* TaSiC2 (space group P3m1): PET-OMat-S (machine-learned potential) second-order elastic constant C44 46.19 GPa, Poisson's ratio (Voigt–Reuss–Hill average) 0.311, polycrystalline longitudinal sound velocity 6.216 km s⁻¹, polycrystalline shear wave velocity 3.258 km s⁻¹, θ_D^el 469.0 K
* intermetallic RhCuAl2 (space group P4mm), biaxially strained by +1% in the (001) plane: BLYP average volume per atom 15 Å^3/atom
* intermetallic AgAl5 (space group C2/m): GGA-PBE B_0 82 GPa
* copper zinc oxide (CuZn5O6) (space group P3m1): SevenNet-l3i5 (machine-learned potential) B_0 126 GPa
* SrMg2CaH8 (space group P-3m1): GGA-PBE density 1.531 g/cm3, mean nearest-neighbour (NN) spacing 1.911 angstrom, unit-cell edge length a 5.640 angstrom, cell parameter along the c axis 7.259 angstrom, average nearest-neighbor distance at the 6-coordinate Ca site 2.364 angstrom
* ordered AlP0.25Sb0.75 (space group Pmm2): GGA-PBEsol average volume per atom 27 Å^3/atom
* BaCaSn2O6 (space group P4/mmm): GGA-PBE theoretical bandgap energy 0.8 eV
* Cd3Se2Te (space group P3m1), +3% biaxial strain in (0001), no Poisson relaxation: PBEsol+D3(BJ) strain energy 17.56 meV per atom, mean in-plane stress (negative in compression) 3.178 GPa
* B1 CdSe, starting from the Pmmn structure: WC theoretical bandgap energy 0.0 eV; vs measured: CdSe (phase not stated): band gap = 1.74 eV (bulk material)
* ordered PbS0.75Se0.25, atomically thin sheet: r2SCAN+rVV10 (remark: doubtful) electron affinity χ 3.1 eV
* RbYHf2O6 (space group P4/mmm): MACE-MPA-0 (machine-learned potential) Voigt–Reuss–Hill shear modulus 85.31 GPa, E_VRH 218.5 GPa, second-order elastic constant C11 296.2 GPa, second-order elastic constant C12 86.07 GPa, second-order elastic constant C13 94.55 GPa, second-order elastic constant C33 359.3 GPa
* potassium iron arsenide (KFe2As2) (space group I4/mmm): GGA-PBEsol average volume per atom 19 Å^3/atom
* cesium yttrium vanadium oxide (Cs3YV2O8) (space group P-3m1): PBE+U average volume per atom 20 Å^3/atom
* ordered Hf0.5Ti0.5S2 (space group Pc): TPSS theoretical bandgap energy 0.6 eV
* ordered In0.5Ga0.5S (space group P-6m2): PBE+D3(BJ) (remark: without LO-TO splitting) highest phonon wavenumber at q = 0 (without LO–TO splitting) 343 cm⁻¹
* ordered Ta0.5Nb0.5Ga3 (space group P4/mmm), biaxially strained by -1.5% in the (001) plane: r²SCAN theoretical bandgap energy 0.0 eV
* TaMo2Cu2Al6 (space group Cm), +1.6% biaxial strain in the (001) plane: revTPSS average volume per atom 15 Å^3/atom
* half-Heusler TiNiSi, biaxially strained by -2.4% in the (110) plane: GGA-PBE strain energy 18.37 meV per atom, mean in-plane stress (negative in compression) -8.590 GPa
* intermetallic CoRu (space group Pm-3m): RPBE (remark: without LO-TO splitting) highest phonon wavenumber at q = 0 (without LO–TO splitting) 194 cm⁻¹
* ZrGeTe4 (space group Cmc21): GGA-PBE theoretical bandgap energy 0.2 eV; vs measured: optical gap = 0.5 eV (roughly, an indirect gap, at room temperature, from a Tauc plot, on bulk flakes)
* NaAgClBr (space group R3m): rSCAN orientationally averaged effective hole mass (harmonic average) 1.246 m₀
* calcium scandium niobium oxide (Ca2ScNbO6) (space group P4/mmm): GGA-PBEsol formation enthalpy -3.1 eV per atom
* B2NP (space group P3m1): LDA (remark: without LO-TO splitting) highest phonon wavenumber at q = 0 (without LO–TO splitting) 1000 cm⁻¹
* tungsten sulfide (WS2), atomically thin sheet, uniaxial strain of +3% parallel to the shortest primitive vector: GGA-PBE (remark: without LO-TO splitting) highest phonon wavenumber at q = 0 (without LO–TO splitting) 420 cm⁻¹